We ran r2SCAN meta-GGA on B2 CoGa (Pm-3m) (+2% (111) biaxial strain) and found that its average volume per atom is 11.8 Å3/atom. When unstrained CoGa (Pm-3m) is measured, the volume is 11.92 Å³/atom (diffraction).